Computed values

PdNi2 [P-3m1] (+2% uniaxial strain along [0001]) was studied in MEAM (force field), where its atomic volume equals 12.6 Å³/atom.

Within LAK, γ-Ge$_3$N$_4$ is found to have a theoretical band-gap energy of 3.19 eV.

Within DFT (PBEsol), YScGa4N6 [Cm] (+2.4% biaxial strain in the (001) plane) is found to have a theoretical band-gap energy of 2.16 eV.

D019 Fe$_3$Sn was studied in DFT-LDA, where its D(E) averaged from about 0.2 eV below to about 0.2 eV above E$_F$ equals 0.748 states/eV per atom, its electron spin polarization in an energy window around E$_F$ equals -11.23 % and its largest local magnetic moment (spin contribution) equals 2.201 μB. As measured, it has an ordered moment of 2.2 μB (for Fe, saturation magnetisation).

Within DFT (PBE), a 2D sheet of NbO$_2$ is found to have an electron work function of 7.01 eV.

Within DFT (PBEsol), Al$_2$InO$_6$Sc [R3, #146] ((11$\bar{2}$0)-plane biaxial strain: +2%) is found to have an atomic volume of 10.2 Å³/atom.

Within DFT (PBE), ClLiO$_6$Pt [P312, #149] is found to have a bulk elastic modulus of 74 GPa.

Within WC, ordered Sn$_{0.2}$Si$_{0.8}$C [R3m, #160] (remark: doubtful: it includes the strain energy of another functional's geometry) is found to have a formation energy from the elements of 0.04 eV atom⁻¹.

KLaO$_2$ [R$\bar{3}$m, #166] ((10$\bar{1}$0)-plane biaxial strain: +1.2%) was studied in DFT (PBE), where its atomic volume equals 19.4 Å³/atom. Measurements on unstrained KLaO2 (R-3m) find a volume of 18.49 Å³/atom (diffraction).

Within DFT (PBEsol), CrMoO$_{12}$Re$_2$ [P4mm, #99] is found to have a formation energy from the elements of -1.69 eV atom⁻¹.

Within PET-OMat-S (machine-learned potential), Heusler GeMnNi$_2$ [Fm$\bar{3}$m, #225] is found to have a lowest optical phonon frequency at Γ (imaginary shown as negative) of 138.2 1/cm.

Within MACE-MPA-0 (machine-learned potential), O$_6$SnSrTi$_2$ [Amm2, #38] (remark: without LO-TO splitting) is found to have a highest phonon wavenumber at q = 0 (without LO–TO splitting) of 687 1/cm.

C$_5$Pb [P3m1, #156] was studied in r2SCAN meta-GGA, where its atomic volume equals 9.7 Å³/atom.

Within r2SCAN meta-GGA, ordered Sn$_{0.5}$Si$_{0.5}$O$_2$ [P2$_1$, #4] (uniaxial [100] strain of +2.4%) is found to have a maximum first-shell Si–neighbour separation r$_{max}$ of 1.634 angstrom and an average Poisson strain of -0.341 %.

Ti3Se2Te4 [P3m1] (+4.5% uniaxial strain along [11-20]) was studied in PBE+D3(BJ), where its atomic volume equals 24.2 Å³/atom.

CsCl-type BrRb [Pm$\bar{3}$m, #221] (uniaxial ε_[110] = +2.25%, ε$_⊥$ = 0) was studied in PW91, where its electron band mass equals 0.32 mₑ.

Within PBE+D3(BJ), Cu4SbAs [P4mm] is found to have a D(E) averaged from about 0.2 eV below to about 0.2 eV above E$_F$ of 0.316 states/eV per atom.

Within LAK, Ga$_2$NP [R3m, #160] is found to have a D(E) averaged from about 0.2 eV below to about 0.2 eV above E$_F$ of 0.040 states/eV per atom.

Within DFT (PBE), Hf$_2$S$_7$SeSn$_2$ [Cm, #8] is found to have an electron band mass of 0.20 mₑ.

Cd3HgZn2S6 [Cm] (+2.4% uniaxial strain along [100], other dimensions held) was studied in DFT (PBE), where its reciprocal of the direction-averaged inverse hole effective mass equals 0.308 mₑ, its strain energy per atom equals 3.472 meV/atom and its σ (uniaxial, tension positive) equals 2.122 GPa.

Within Stillinger-Weber (force field), Zn3S2Se [Imm2] (-1% biaxial strain in the (010) plane) is found to have an atomic volume of 20.8 Å³/atom.

NaFeSn2O6 [C2/c] (+0.8% biaxial strain in the (001) plane) was studied in LAK (remark: not the ground state), where its theoretical band-gap energy equals 1.92 eV.

Within vdW-DF, MnPS$_3$ [C2/m, #12] ((001)-plane biaxial strain: +0.5%) is found to have a theoretical direct gap E$_g$,dir of 1.234 eV. Measurements on unstrained MnPS3 (layered MPS3 structure, C2/m) find a band gap of 2.94 eV (5 K, optical).

Ba$_2$O$_6$SnZr [P4/mmm, #123] (in the Ba$_2$TiSnO$_6$ lattice) was studied in WC, where its theoretical band-gap energy equals 3.91 eV. Experimentally, unstrained BaZr0.5Sn0.5O3 (alloy, Pm-3m) has a band gap of 4.2 eV (UV-vis diffuse reflectance at room temperature).